Simulation summary

GFN1-xTB (tight binding) predicts that rhombohedral SnSi$_7$ (space group R3m) (under biaxial strain of -1% in the (0001) plane) has a mean atomic volume of 22.7 A^3/atom.
r2SCAN gives HfZr2ScGa4Sb4 (space group Imm2) an average distance between Zr and its 9 nearest neighbours of 2.959 Å.
r2SCAN predicts that tetragonal LaVO4 (space group I41/amd) (at 1.5 GPa) has an a of 7.427 Å, a lattice parameter c of 6.530 Å, a theoretical density of 4.681 g/cm³, a mean nearest-neighbor separation of 1.833 Å and a minimum distance from V to any other atom of 1.708 Å. As measured, LaVO4 (I41/amd) at ambient pressure has a = 7.458, c = 6.542 Å (X-ray diffraction).
LDA predicts that LaYGaZn (space group F-43m) has a DOS near E$_F$ (about ±0.2 eV) of 0.899 states/eV per atom and a ⟨v$_F$⟩ of 2.582 10⁵ m/s.
PBEsol predicts that LaAg3Si2 (space group Cmmm) has an enthalpy of formation of -0.25 eV atom⁻¹.
PBEsol predicts that cubic MgRhPdZn (space group F$\bar{4}$3m) has a C$_{44}$ of 91.01 GPa, a ν$_H$ of 0.302, a longitudinal sound velocity v$_l$ (polycrystalline) of 5.234 km s⁻¹, an isotropic aggregate V$_S$ of 2.787 km s⁻¹ and a θ$_D$^el of 384.1 K.
HSE06 gives Mg8SeSTe6 (space group Pm) a mean atomic volume of 31.2 A^3/atom.
r2SCAN gives tetragonal Li$_2$ZnGeTe$_4$ (space group I$\bar{4}$2m) an enthalpy of formation of -0.59 eV atom⁻¹.
PBEsol gives monoclinic SnPb$_3$S$_2$Se$_2$ (space group Cm) a mean atomic volume of 26.5 A^3/atom.
r2SCAN gives monoclinic Na$_3$LiSr$_2$O$_4$ (space group Cm) (under biaxial strain of +2% in the (100) plane) a mean atomic volume of 14.8 A^3/atom.
r2SCAN gives cubic YRhTe (space group F$\bar{4}$3m) (under biaxial strain of -1.6% in the (111) plane) a mean atomic volume of 22.5 A^3/atom.
MEAM (force field) gives B2 TiCo (space group Pm$\bar{3}$m) (under biaxial strain of +2% in the (110) plane) a lowest optical phonon frequency at Γ (imaginary shown as negative) of 286.1 cm⁻¹.
r2SCAN predicts that orthorhombic LaAuSi (space group Pmma) has a theoretical density of 8.587 g/cm³, a mean nearest-neighbor separation of 2.693 Å, an a of 4.309 Å, a b-axis length of 4.205 Å, a lattice parameter c of 7.768 Å and a mean La-site bond distance (CN = 14) of 3.427 Å.
r2SCAN predicts that AlB2-type CaSi2 (space group P6/mmm) has a mean atomic volume of 20.3 A^3/atom. In the lab, CaSi2 (P-3m1) shows a volume of 22.25 Å³/atom (diffraction).
GFN1-xTB (tight binding) gives Al3BP4 (space group Amm2) a mean atomic volume of 19.1 A^3/atom.
r2SCAN predicts that tetragonal AlBN$_2$ (space group P$\bar{4}$m2) (under biaxial strain of +2% in the (001) plane) (remark: doubtful: two programs disagree under PBEsol) has a c-axis phonon thermal conductivity κ$_{ph}$ at T = 300 K of 56.81 W m-1 K-1.